Calculated properties

When cubic perovskite FeO$_3$Sr is calculated with PBE (remark: doubtful: the k-mesh, or the interpolation on it, may be too coarse), the net moment is 0.7 μB/atom. Experiment gives it a saturation moment per atom of 0.7 μB (in a saturating field, 4 K, pulsed-field magnetization along [111]). When CoFeNiPt [Pmmm, #47] (+1.6% biaxial strain in the (001) plane, other dimensions held) is calculated with SCAN, the net moment is 1.6 μB/atom. In experiments on unstrained CoFeNiPt (alloy, Fm-3m), the saturation moment per atom is 1.452 μB (50 K, isothermal magnetization). We ran PBEsol on CoLaPS [P4/nmm, #129] and found that its net moment is 0.1 μB/atom. When FeMnNiPt [P4/mmm] is calculated with PBEsol, the net moment is 1.8 μB/atom. We ran PBE+U on Li2Mn6HgO12 [P-3] and found that its net moment is 1.0 μB/atom. We ran PBEsol on BaMn2SnO6 [P4/mmm] and found that its net moment is 0.6 μB/atom. We ran TPSS on Fe$_2$MnPd$_4$Pt$_5$ [Pmm2, #25] (on the lattice of MnFe2Pd4Ni5) and found that its net moment is 1.1 μB/atom. We ran MS2 on double perovskite Ba$_2$MnMoO$_6$ and found that its net moment is 0.1 μB/atom. We ran PBEsol on CoO$_6$Sr$_2$V [P4/mmm, #123] and found that its net moment is 0.2 μB/atom. When VMoN2 [P4/mmm] (at 9 GPa) is calculated with revTPSS (remark: doubtful), the net moment is 0.1 μB/atom. We ran PBEsol on As$_2$Mn$_2$Sr [P-3m1, #164] (+1.6% biaxial strain in the (0001) plane) and found that its net moment is 0.0 μB/atom. We ran HSE06 on 6H-perovskite Ba$_3$NaO$_9$Ru$_2$ (remark: not the ground state) and found that its net moment is 0.3 μB/atom. When C$_8$Co$_5$ [F-43m, #216] is calculated with optB88-vdW, the net moment is 0.0 μB/atom. We ran r2SCAN on Ge$_2$NiO$_6$Zn [C2/c, #15] and found that its net moment is 0.2 μB/atom. We ran r2SCAN on Na4VNi3O8 [R-3m] and found that its net moment is 0.3 μB/atom. When O$_6$SbSn$_2$V [Pmm2, #25] is calculated with PBEsol, the net moment is 0.1 μB/atom. When B2 AlFe (-0.8% biaxial strain in the (001) plane) is calculated with r2SCAN, the net moment is 0.4 μB/atom. When VCl2 [C2/m] (+3% shear strain between [010] and [001]) is calculated with LDA, the net moment is 0.0 μB/atom. When RuNbO4 [Cmmm] is calculated with AM05, the net moment is 0.1 μB/atom. We ran PBE+U on NiTi2O5 [Cmcm] and found that its net moment is 0.0 μB/atom. We ran PBE on AlCo$_2$Cu [P-6m2, #187] and found that its net moment is 0.5 μB/atom. When TiCrN2 [P-6m2] (at 4 GPa) is calculated with PBEsol, the net moment is 0.2 μB/atom. When a sheet of VTe2 (+2.25% uniaxial strain in its plane, at right angles to a shortest lattice vector) is calculated with PBE, the net moment is 0.3 μB/atom. We ran PBEsol on Heusler MnNi$_2$Sn and found that its net moment is 1.0 μB/atom. In the lab, MnNi2Sn (Fm-3m) shows a saturation moment per atom of 1.002 μB (low-temperature magnetization). When Ca2Fe2SiO7 [P21] is calculated with r2SCAN, the net moment is 0.0 μB/atom. We ran TPSS on gamma′-CFe$_4$ (+3% uniaxial strain along [111]) and found that its net moment is 1.7 μB/atom. We ran rev-vdW-DF2 on Cl$_3$I$_3$Ti$_2$ [Amm2, #38] and found that its net moment is 0.0 μB/atom. We ran PBE on Cu$_5$Mn [P2/m, #10] (+0.75% uniaxial strain along [001]) and found that its net moment is 0.6 μB/atom. When an isolated sheet of SbSe$_4$V (+1.6% uniaxial strain in its plane, at right angles to a shortest lattice vector) is calculated with LDA, the net moment is 0.0 μB/atom. We ran PBE on MnFePt2Ni4 [C2/m] (+2.25% uniaxial strain along [001]) and found that its net moment is 1.2 μB/atom. We ran LDA on Heusler GeMnNi$_2$ [Fm-3m, #225] (at 2.5 GPa) and found that its net moment is 0.9 μB/atom. We ran PBEsol on Ni$_4$Zn [R-3m, #166] (-2.4% uniaxial strain along [0001]) and found that its net moment is 0.3 μB/atom.